First-principles data

- Ti2NbIn (P4/mmm): SOGGA11 (remark: without LO-TO splitting) highest Γ-point phonon frequency 241 1/cm
- MoNbW₁₀ (P-1): r²SCAN (remark: without LO-TO splitting) highest Γ-point phonon frequency 272 1/cm
- zinc-blende InP (F-43m), +0.8% uniaxial strain along [110]: PBEsol (remark: without LO-TO splitting) highest Γ-point phonon frequency 296 1/cm; vs experiment: unstrained InP (zincblende, F-43m): highest zone-centre phonon = 308.2 cm⁻¹ (4.2 K, quoted from earlier work)
- AsBaK (F-43m): PET-OMat-S+D3(BJ) (machine-learned potential) (remark: without LO-TO splitting) highest Γ-point phonon frequency 130 1/cm
- FeNiPt₂ (P4/mmm): HSEsol (remark: without LO-TO splitting) highest Γ-point phonon frequency 247 1/cm
- Hf₂In₃Mg₆Zr (C2/m), at 4 gigapascals: r²SCAN (remark: without LO-TO splitting) highest Γ-point phonon frequency 313 1/cm
- CdHg4Se3Te2 (Imm2), +1.6% biaxial strain in the (001) plane: PET-OMat-S (machine-learned potential) (remark: without LO-TO splitting) highest Γ-point phonon frequency 151 1/cm
- Rb3InI4 (Cmmm): PBEsol (remark: without LO-TO splitting) highest Γ-point phonon frequency 87 1/cm
- Ag₂BaSe₄Si (I-42m): PET-OMAD-S (machine-learned potential) (remark: without LO-TO splitting) highest Γ-point phonon frequency 400 1/cm
- 3R-NbSe₂: rVV10 (remark: without LO-TO splitting) highest Γ-point phonon frequency 266 1/cm
- AgBaO₂ (P4/mmm): PBEsol (remark: without LO-TO splitting) highest Γ-point phonon frequency 490 1/cm
- AlC₂MgV₄ (P-6m2): MACE-MPA-0 (machine-learned potential) (remark: without LO-TO splitting) highest Γ-point phonon frequency 578 1/cm
- CuP₂Si (I-42d), in the unit cell of CuGeP₂: HSE06 (remark: without LO-TO splitting) highest Γ-point phonon frequency 449 1/cm
- Ag₂Ga₂GeO₆ (C2/m), at 3 gigapascals: HSE06 (remark: without LO-TO splitting) highest Γ-point phonon frequency 693 1/cm
- InNiSn (F-43m): HSE06 (remark: without LO-TO splitting) highest Γ-point phonon frequency 179 1/cm
- AlCuNbRu (F-43m): SevenNet-l3i5 (machine-learned potential) (remark: without LO-TO splitting) highest Γ-point phonon frequency 302 1/cm